Compound  Space group  System  Theory  Result  measured
tetragonal Ba$_{2}$TiSnN$_{4}$  No. 129  -  r2SCAN  ρ$_{calc}$ 6.11 g/cm^3; energy relative to the most stable decomposition products 86 meV atom⁻¹; crystal binding energy relative to isolated atoms 4.83 eV atom⁻¹  -
BT8 silicon  -  -  HSE06  calculated band gap 0.15 eV  Si (diamond-type): band gap 1.1 eV (indirect)
orthorhombic Au$_{4}$BrCl$_{3}$  No. 25  -  r2SCAN  electronic contribution to the dielectric constant from r2SCAN 5.01  -
tetragonal BaAgGe$_{5}$  No. 119  -  r2SCAN  formation enthalpy -0.10 eV atom⁻¹  -
trigonal stannous chloride  No. 143  -  optB86b-vdW  magnetic moment per atom 0.00 μB per atom  -
trigonal AuScP$_{2}$Se$_{6}$  No. 163  -  r2SCAN+rVV10  formation enthalpy -0.53 eV atom⁻¹  -
BaSrSn4As4  P-6m2  no spin  r2SCAN  ρ$_{calc}$ 5.75 g/cm^3; crystal binding energy relative to isolated atoms 3.44 eV atom⁻¹; electronic density of states at the Fermi level N(E$_{F}$) 0.02 per eV per atom  -
orthorhombic LiV$_{4}$O$_{5}$  No. 71  -  r2SCAN  ρ$_{calc}$ 5.16 g/cm^3; crystal binding energy relative to isolated atoms 5.82 eV atom⁻¹; electronic density of states at the Fermi level N(E$_{F}$) 0.213 per eV per atom  -
cubic ZrIr$_{3}$B  No. 221  -  r2SCAN  formation enthalpy -0.62 eV atom⁻¹  -
monoclinic Ca$_{5}$MnO$_{6}$  No. 12  -  r2SCAN+U  ρ$_{calc}$ 3.66 g/cm^3; energy relative to the most stable decomposition products 16 meV atom⁻¹  -
monoclinic FeSi(PO$_{4}$)$_{2}$  No. 12  -  r2SCAN+U  calculated direct gap E$_{g}$^dir 3.77 eV  -
orthorhombic Li$_{2}$ScInBr$_{6}$  No. 36  -  HSE06  calculated direct gap E$_{g}$^dir 2.37 eV  -
hexagonal Fe$_{3}$Sn  -  -  r2SCAN  average volume per atom 14.2 Å³ per atom  volume 13.98 Å³/atom (diffraction)
hexagonal Ti$_{2}$P  No. 189  -  r2SCAN  formation enthalpy -1.15 eV atom⁻¹  -
tetragonal CaZrAsN  No. 129  -  HSE06  calculated direct gap E$_{g}$^dir 0.39 eV  -
monoclinic LaSc(BO$_{3}$)$_{2}$  No. 5  -  r2SCAN  magnetic moment per atom 0.00 μB per atom  -
NaCo₃O₆  C2/m  -  r2SCAN+rVV10  ρ$_{calc}$ 4.47 g/cm^3; crystal binding energy relative to isolated atoms 4.70 eV atom⁻¹; electronic density of states at the Fermi level N(E$_{F}$) 0.07 per eV per atom  -
BaAl2Te4  P4/nbm  -  the study of doping limits (r2SCAN, against HSE06's band edges)  E$_{F}$ − E$_{V}$ at the p-type doping limit 0.07 eV; CBM energy minus n-type Fermi-level pinning energy -0.06 eV  -
monoclinic LaCu$_{3}$Ga$_{4}$O$_{12}$  No. 12  -  r2SCAN  calculated band gap 1.08 eV  -
tetragonal CaAl$_{2}$Se$_{4}$  No. 82  -  PBE  ρ$_{calc}$ 3.55 g/cm^3; energy relative to the most stable decomposition products 37 meV atom⁻¹; crystal binding energy relative to isolated atoms 3.92 eV atom⁻¹  -
chalcopyrite magnesium silicon arsenide  -  -  DD-r2SCANH with spin-orbit coupling  calculated band gap 1.99 eV  band gap 1.83 eV
antiperovskite Sm$_{3}$TlC  -  -  the Hubbard-I limit (on PBEsol, with multiplets scaled to measurement)  unoccupied 4f state energy measured from the Fermi energy 1.39 eV; lanthanide valence in the Hubbard-I approximation 3  -
GaTeCl  Pnnm  -  PBE  ρ$_{calc}$ 3.89 g/cm^3; energy relative to the most stable decomposition products -41 meV atom⁻¹; crystal binding energy relative to isolated atoms 2.90 eV atom⁻¹  GaTeCl (phase not stated): density 4.17 g/cm³
rhombohedral Na$_{2}$TiBr$_{6}$  No. 148  -  r2SCAN+rVV10  ρ$_{calc}$ 3.76 g/cm^3; energy relative to the most stable decomposition products 16 meV atom⁻¹; crystal binding energy relative to isolated atoms 3.30 eV atom⁻¹  -